When Pb26CsSe26F (space group Fm-3m) is calculated with r²SCAN, the net magnetization is 0.00 μB/atom. We ran r²SCAN on AuCu3-type Pt3Y and found that its average volume per atom is 17.2 Å^3/atom. In experiments on it, the volume is 16.93 Å³/atom (diffraction).